Sc2Co3Ga (P63/mmc) by PBEsol → lattice constant a 4.970 Å, lattice constant c 7.616 Å, density 6.858 g/cm³, mean distance to the nearest neighbour 2.507 Å, mean distance from Ga to its 6 nearest neighbours 2.425 Å
Cu2 O3 Sr1 (Cmmm) by PBEsol → lattice constant a 3.917 Å, lattice constant b 11.41 Å, lattice constant c 3.491 Å [expt.: a = 3.93 Å (290 K, powder X-ray diffraction, on the paper's own axes)]
ordered W0.5Mo0.5S0.5Te1.5 (P21/m), 2D sheet, 2-layer-thick film by LDA → cleavage energy 0.2 J/m2
Cd2 Hg1 Se2 Te1 (Cm), antimony substitutional on selenium (next to 2 Cd and 2 Hg), on 1 of 12 sublattice sites by vdW-DF2 (remark: doubtful: it includes the strain energy of another functional's geometry) → substitution energy 1.4 eV
Mg1 Sc2 Y1 Zn4 (R-3m) by r2SCAN → volume 19 Å³/atom
N5 Nb2 Ti2 Zr1 (I4mm), (110) surface, 8.7 Å slab by PET-OMAD-S (machine-learned potential) → surface energy 1.1 J/m2
Nb2 Re1 S8 Ta1 (Imm2), arsenic substitutional on sulfur (site 3 of 4), on 1 of 16 sublattice sites by r²SCAN+D3(BJ) → density of states within about 0.4 eV of the Fermi level 0.390 states/eV per atom
B1 Ir1 (Cmcm), (100) surface, 10.1 Å slab by r2SCAN → surface energy 2.5 J/m2
CuIn3 (P21/m), (010) surface, 11.8 Å film by HSE06 (remark: doubtful: it includes the strain energy of another functional's geometry) → surface energy 0.6 J/m2
MgHgZnS3 (Imm2) by PBEsol → volume 22 Å³/atom
CaH2PbO2Br2 (Cm), (010) surface, 9.7 Å film by r2SCAN → surface energy 0.4 J/m2
Co1 P1 Te1 (Pca21) by PBEsol (remark: without LO-TO splitting) → highest zone-center phonon 376 cm-1
Nb1 Sn1 Y1 (P4/nmm), (100) surface, 6.2 Å slab by HISS → work function 3.7 eV
RuCo3Ni2Cu2 (P-1) by r2SCAN → volume 12 Å³/atom
MgSc6HfO12 (C2), neutral Hf-on-Sc antisite (site 2 of 4), 40-atom cell, from the pure elements by HSE06 (remark: doubtful: two programs disagree under PBEsol) → formation energy 1.7 eV
C2 Ga1 V3 (P63/mmc), neutral vanadium vacancy (6-fold site), 48-atom host supercell, chemical potentials taken from the elemental phases by PET-MAD-S 1.6 (machine-learned potential) → formation energy 4.6 eV